Calculated properties

PBEsol (on a learned potential's structures, which DFT didn't relax again where its forces were small, with any size correction from that potential's own relaxations) run on Na3AsS4 (P-421c, no. 114), ion: Na, by: vacancy, directions: 3 finished: migration barrier for Na by vacancies in all three directions = 0.05 eV
DFT (PBE) run on Pa3Te (Pm-3m, no. 221) finished: volume = 24 Å³/atom
r2SCAN energies of spin-polarised determinants run on NV defect in diamond (charge state −1, back Ge) with strain components (−1, 0, −1) in percent finished: zero-spin state above the triplet = 0.21 eV
DFT (r2SCAN) run on Cs2MgF4 (I4/mmm, no. 139) finished: hole self-trapping energy = 1.38 eV, depth of the self-trapped hole's level = 3.90 eV
DFT (r2SCAN) run on Na2ZrS3 (C2/m) finished: volume = 21 Å³/atom
hybrid DFT (HSE06) run on PbHfF8 (P4/mmm, no. 123) finished: computed band gap = 4.2 eV
DFT (PBE) run on MgCuGe(101) slab (P4/nmm, no. 129) finished: surface energy = 0.9 J/m2
DFT (r2SCAN) run on La7Pd3 (P63mc, no. 186) finished: formation energy = -0.5 eV/atom
DFT (PBE) run on La3Mg(111) slab (Pm-3m, no. 221) finished: work function = 3.1 eV
Our DFT code (PBEsol) run on monoclinic-phase HfO2 after insertion of 2 nitrogen and 1 oxygen atoms (structure no. 378580) finished: energy from the start = 0.06 eV
G₀W₀@r2SCAN run on TlBiO2(NO3)2 (P2/c) finished: computed band gap by G0W0 = 3.20 eV
DFT (r2SCAN) run on LaRhZn (Pnma, no. 62) finished: formation energy = -0.7 eV/atom
VASP (mBJ) run on 2 µm of GaP, doped to 1e15 cm⁻³ (remark: an upper limit) finished: log10 of the tunnelling current at breakdown = -20 A/cm²
r2SCAN+rVV10 run on BaCu2O2 (I41/amd, no. 141) finished: volume = 16 Å³/atom [observed: volume 16.48 Å³/atom (diffraction)]
DFT (r2SCAN) run on HfZr2 (Cmcm), (100) surface finished: surface energy = 1.7 J/m2
Our DFT code (LDA) run on Hf dissolved in Rh at 680 °C finished: solute-vacancy binding energy = 0.111 eV, exchange barrier = 1.10 eV, solute's relaxation volume = 5.19 Å³, log10 of the solute's D in cm²/s = -20.36
DFT (r2SCAN) run on Cu2Hf5S12 (R-3m) finished: volume = 22 Å³/atom
DFT (r2SCAN) run on LaAlSi (P4/nmm, no. 129) (remark: the magnetic order is undecided) finished: magnetic moment = 0.0 μB/atom
DFT (r2SCAN) run on Ag2ZnBr4 (I-4) finished: magnetic moment = 0.0 μB/atom
DFT (r2SCAN) run on LT-LiCoO2 finished: formation energy = -1.8 eV/atom [observed: LiCoO2 (R-3m): formation enthalpy -678.1 kJ/mol (powder, 298 K, high-temperature oxide melt drop solution calorimetry)]
DD-RSH-CAM with spin-orbit coupling run on Rb4K4I7Br (P-43m, no. 215) finished: computed band gap = 5.8 eV
r2SCAN+rVV10 run on LiBiO2 (P-3m1), (0001) surface finished: semilocal ionisation energy = 6.32 eV, semilocal electron affinity = 4.79 eV
Our DFT code (PBEsol) run on Si: silicon with 2 B added and 3 Si removed, structure 6b781f finished: energy from the start = 0.20 eV
Our DFT code (PBEsol) run on SiO2: α-quartz with 1 O and 1 P added, and 1 Si removed, in charge state +1, structure 44bf87 finished: energy from the start = -2.30 eV